Task: estimate the DFT-PBEsol result for Ga₅As₃Sb₂ (space group Cm, #8) (-3.6% biaxial strain in the (001) plane).
Answer: lattice constant a 13.21 Å, lattice constant b 3.990 Å, lattice constant c 10.16 Å, density 5.701 g/cm³, mean distance to the nearest neighbour 2.450 Å and shortest distance from Sb to its first shell of neighbours 2.570 Å

Task: estimate the r²SCAN+rVV10 result for WTe₂ (space group R3m, #160).
Answer: volume 25.9 Å³/atom

Task: estimate the DFT (LDA) result for rutile HfO₂ (-3% biaxial strain in the (001) plane).
Answer: lowest optical phonon at the zone centre (negative if imaginary) -43.91 cm⁻¹

Q: What does DFT (LDA) give for GeBi₄Te₇ (space group P3̄m1, #164)?
A: The hole mass (harmonic mean over directions) is 0.080 m_e.

Q: What does DFT-PBEsol give for CoNiGeSi (space group Pmc2₁, #26) (-3% uniaxial strain along [100])?
A: The density of states within about 0.2 eV of the Fermi level is 0.356 states/eV per atom, the energy relative to the unstrained cell is 2.206 meV/atom and the uniaxial stress, positive in tension is -1.757 GPa.

Task: estimate the DFT-PBE result for Li2AuZnCd4 (space group R3m).
Answer: density 8.147 g/cm³, mean distance to the nearest neighbour 2.830 Å, lattice constant a 4.685 Å, lattice constant c 23.35 Å and mean distance from the Zn site to its 14 nearest neighbours 3.088 Å

Q: What does DFT-PBEsol give for B₂NP (space group R3m, #160) (+2.4% uniaxial strain along [0001])?
A: The lowest optical phonon at the zone centre (negative if imaginary) is 295.1 cm⁻¹.

Q: What does B3LYP give for In5AlP6 (space group P3m1)?
A: The theoretical smallest direct gap is 1.852 eV.

Task: estimate the HSE06@PBE result for InAlO3 (space group R32) (-1.5% uniaxial strain along [1-100]).
Answer: theoretical smallest direct gap 4.543 eV

Q: What does PBE+D3(BJ) give for NbWMo2Se8 (space group Pmm2) (-0.8% biaxial strain in the (010) plane) (remark: doubtful)?
A: The density of states within about 0.4 eV of the Fermi level is 0.268 states/eV per atom.

In the lab, unstrained PtO2 (P-3m1) shows a density of 10.2 g/cm³. In the lab, unstrained PtO2 (hexagonal, P-3m1) shows a = 3.08, c = 4.19 Å.
Q: What does PBE+D3(BJ) give for alpha-PtO₂ (space group P3̄m1, #164) (+3.6% biaxial strain in the (0001) plane)?
A: The lattice constant a is 3.260 Å, the lattice constant c is 3.970 Å, the density is 10.32 g/cm³, the mean distance to the nearest neighbour is 2.073 Å, the shortest distance from O to its first shell of neighbours is 2.073 Å and the longest distance from O to its first shell of neighbours is 2.073 Å.

Task: estimate the rev-vdW-DF2 result for WMoSe4 (space group P-6m2) (+2% biaxial strain in the (0001) plane, other dimensions held).
Answer: hole mass (harmonic mean over directions) 0.870 m_e, energy relative to the unstrained cell 10.73 meV/atom and mean in-plane stress, positive in tension 4.128 GPa

Q: What does PET-OMAD-S+D3(BJ) (machine-learned potential) give for β-InSe?
A: The elastic constant C44 is 7.38 GPa and the Poisson's ratio (Hill average) is 0.321.

In experiments on RbCl (Fm-3m) at ambient pressure, the volume is 35.63 Å³/atom (diffraction).
Task: estimate the SCAN result for rocksalt RbCl (at 3 GPa).
Answer: volume 31.4 Å³/atom

Experiment gives BP (phase not stated) a band gap of 2.1 eV (approximate value).
Q: What does PBE0@PBE give for wurtzite BP (space group P6₃mc, #186)?
A: The theoretical band gap is 2.33 eV.

Q: What does PBE+D3(BJ) give for In₃P₂Sb (space group P3m1, #156)?
A: The volume is 28.3 Å³/atom.

Task: estimate the DFT-PBEsol result for Li₂PtPdZn₄ (space group R3̄m, #166) (-2% uniaxial strain along [11-20]).
Answer: volume 13.3 Å³/atom

Task: estimate the HSE06@PBE result for Zn₆SeTe₅ (space group P3m1, #156) (-1% uniaxial strain along [1-100]).
Answer: theoretical smallest direct gap 1.506 eV

Q: What does optB86b-vdW give for ScNbSe₄ (space group P6̄m2, #187) (-2.4% biaxial strain in the (0001) plane)?
A: The density of states within about 0.2 eV of the Fermi level is 0.935 states/eV per atom.

Q: What does MACE-MPA-0 (machine-learned potential) give for TaAl₃ (space group I4/mmm, #139)?
A: The volume is 15.6 Å³/atom.

Q: What does DFT-PBEsol give for La2Ti2O7 (space group Cmc21) (+1% biaxial strain in the (001) plane)?
A: The electron effective mass is 1.31 m_e.

Task: estimate the DFT-PBEsol result for ScCo4Al8 (space group I4/mmm) (+1.6% biaxial strain in the (110) plane).
Answer: theoretical band gap 0.00 eV

As measured, unstrained InAs (zinc blende, F-43m) has a highest zone-centre phonon of 218.7 cm⁻¹ (300 K, micro-Raman backscattering).
Q: What does DFT-PBEsol give for zinc-blende InAs (space group F-43m) (-1.6% biaxial strain in the (001) plane) (remark: without LO-TO splitting)?
A: The highest zone-center phonon is 221 cm-1.

Q: What does SevenNet-l3i5 (machine-learned potential) give for In3AlB2N6 (space group Cm) (at 5 GPa)?
A: The volume is 11.0 Å³/atom.